Calculated properties

HSE12s predicts that ordered Cd₀.₇₅Hg₀.₂₅S₀.₇₅Se₀.₂₅ (space group Pm) has a volume of 26.4 Å³/atom.

In the lab, MoN (P63mc) shows a volume of 10.01 Å³/atom (diffraction). WC gives MoN (space group P6₃/mmc) a volume of 9.9 Å³/atom.